Bi1 Br2 La1 N2 in Pmm2, #25
functional: PBEsol
remark: doubtful
DOS near EF (about ±0.2 eV): 0.457 states/eV per atom

Zr2Ti2NbN5 in C2/m, -3% biaxial strain in the (001) plane
functional: rev-vdW-DF2
DOS near EF (about ±0.2 eV): 0.380 states/eV per atom
strain energy: 33.83 meV atom⁻¹
average in-plane stress (σxx + σyy)/2 (tensile > 0): -17.38 GPa

Bi1 Fe2 P1 in P-6m2, #187, at 7.5 GPa
functional: PBEsol
DOS near EF (about ±0.2 eV): 1.071 states/eV per atom
average electron speed at the Fermi level: 2.165 10⁵ m/s
spin polarization near EF: -63.91 %
maximum atom-resolved spin moment: 0.990 μ_B

δ1-MoN
functional: PW91
DOS near EF (about ±0.2 eV): 0.557 states/eV per atom
average electron speed at the Fermi level: 6.163 10⁵ m/s

Au1 Co1 Cu1 Fe1 in Pmm2, #25, -0.8% biaxial strain in the (001) plane
functional: PBE
DOS near EF (about ±0.2 eV): 0.608 states/eV per atom
average electron speed at the Fermi level: 4.179 10⁵ m/s
spin polarization near EF: -46.10 %
maximum atom-resolved spin moment: 2.842 μ_B
strain energy: 0.164 meV atom⁻¹
average in-plane stress (σxx + σyy)/2 (tensile > 0): -0.301 GPa

C1 Nb2 Si1 in Pmmn, #59, at 8 GPa
functional: r2SCAN
DOS near EF (about ±0.2 eV): 0.496 states/eV per atom

CrMnSe2 in P-3m1
functional: PBE
remark: not the ground state
DOS near EF (about ±0.2 eV): 0.527 states/eV per atom
spin polarization near EF: 6.66 %
maximum atom-resolved spin moment: 3.878 μ_B

Mo2 Re1 S8 W1, 2D form
functional: GFN1-xTB (tight binding)
DOS near EF (about ±0.2 eV): 0.300 states/eV per atom

Ag1 In1 O2 in P3m1, #156, at 4 GPa
functional: PBEsol
DOS near EF (about ±0.2 eV): 0.378 states/eV per atom
average electron speed at the Fermi level: 1.232 10⁵ m/s

Mo2 Ti1 in Fmmm, #69, +1.5% biaxial strain in the (010) plane, other dimensions held
functional: PBE
DOS near EF (about ±0.2 eV): 1.101 states/eV per atom
average electron speed at the Fermi level: 4.340 10⁵ m/s
strain energy: 10.20 meV atom⁻¹
average in-plane stress (σxx + σyy)/2 (tensile > 0): 6.438 GPa

PdNb2Te6, sheet, +0.75% biaxial strain in its plane
functional: rev-vdW-DF2
DOS near EF (about ±0.2 eV): 0.295 states/eV per atom
strain energy: 0.866 meV atom⁻¹
average in-plane stress (tensile positive): 0.467 N/m

In2S2Se in P-3m1
functional: LDA
DOS near EF (about ±0.2 eV): 0.457 states/eV per atom

C2 Ta1 Ti1 in P4/mmm, #123
functional: PBE
DOS near EF (about ±0.2 eV): 0.301 states/eV per atom
average electron speed at the Fermi level: 6.729 10⁵ m/s
Drude ħω_p (rms average over x, y and z): 6.188 eV
in-plane Drude plasma frequency: 6.198 eV
ħω_p,c: 6.169 eV
direction-averaged ρλ: 9.486 10⁻¹⁶ Ω m²

Al3 Ir1 Ni1 Pt1 in P4mm, #99
functional: LDA
DOS near EF (about ±0.2 eV): 0.307 states/eV per atom

Cu6 Pt1 Rh1 in P-6m2, #187
functional: PBE
DOS near EF (about ±0.2 eV): 0.545 states/eV per atom

Mo in Fm-3m
functional: r2SCAN
DOS near EF (about ±0.2 eV): 1.159 states/eV per atom
average electron speed at the Fermi level: 5.609 10⁵ m/s
energy relative to bcc: 485.4 meV atom⁻¹

Co3 Mn1 in P-6m2, #187
functional: PBEsol
remark: doubtful
DOS near EF (about ±0.2 eV): 1.393 states/eV per atom
average electron speed at the Fermi level: 2.656 10⁵ m/s
spin polarization near EF: 7.19 %
maximum atom-resolved spin moment: 1.404 μ_B
measured: Co0.75Mn0.25 (alloy, Fm-3m): ordered moment 0.6 μB (for Co, average moment)

B2 Co3 Zr1 in P6/mmm, #191
functional: PBEsol
DOS near EF (about ±0.2 eV): 0.517 states/eV per atom

Ga3 In1 Te4 in P3m1, #156, +2% biaxial strain in the (0001) plane, other dimensions held
functional: LDA
DOS near EF (about ±0.2 eV): 0.020 states/eV per atom
strain energy: 6.812 meV atom⁻¹
average in-plane stress (σxx + σyy)/2 (tensile > 0): 1.693 GPa

CoNiGe2 in Pmc21, +1.5% biaxial strain in the (100) plane
functional: PBE
DOS near EF (about ±0.2 eV): 0.414 states/eV per atom
strain energy: 2.105 meV atom⁻¹
average in-plane stress (σxx + σyy)/2 (tensile > 0): 1.453 GPa

shandite-type Ni3Sn2S2 in R-3m, #166, -0.5% biaxial strain in the (10-10) plane
functional: rev-vdW-DF2
DOS near EF (about ±0.2 eV): 0.490 states/eV per atom

PbVO2S in P4/mmm, at 9 GPa
functional: PBE
DOS near EF (about ±0.2 eV): 0.367 states/eV per atom
spin polarization near EF: 57.12 %
maximum atom-resolved spin moment: 0.946 μ_B

Nb1 O2 in I41/amd, #141
functional: optB88-vdW
DOS near EF (about ±0.2 eV): 0.264 states/eV per atom

B1 Re3 in Cmcm, #63, -0.5% uniaxial strain along [100]
functional: BLYP
DOS near EF (about ±0.2 eV): 0.546 states/eV per atom

Ge3 Ni4 Si1 in Pm, #6, +1.2% shear strain between [001] and [010]
functional: r2SCAN+rVV10
DOS near EF (about ±0.2 eV): 0.266 states/eV per atom

TaWGa6 in C2/m
functional: r2SCAN
DOS near EF (about ±0.2 eV): 0.384 states/eV per atom

MoAs in I41md, +1% biaxial strain in the (001) plane
functional: PBE
DOS near EF (about ±0.2 eV): 0.693 states/eV per atom
average electron speed at the Fermi level: 3.527 10⁵ m/s

As1 Cd1 Cl1 Hg1 in P3m1, #156, at 1.5 GPa
functional: PBE+D3
DOS near EF (about ±0.2 eV): 0.164 states/eV per atom

Cu in I4/mmm, #139
functional: r2SCAN
DOS near EF (about ±0.2 eV): 0.287 states/eV per atom
average electron speed at the Fermi level: 11.59 10⁵ m/s

Be3In in P-6m2
functional: PBEsol
DOS near EF (about ±0.2 eV): 0.310 states/eV per atom
average electron speed at the Fermi level: 8.073 10⁵ m/s

Bi1 O3 Ru1 in R3c, #161, +2% biaxial strain in the (0001) plane
functional: WC
DOS near EF (about ±0.2 eV): 0.617 states/eV per atom

Au1 Pd1 in Pm-3m, #221
functional: WC
DOS near EF (about ±0.2 eV): 0.663 states/eV per atom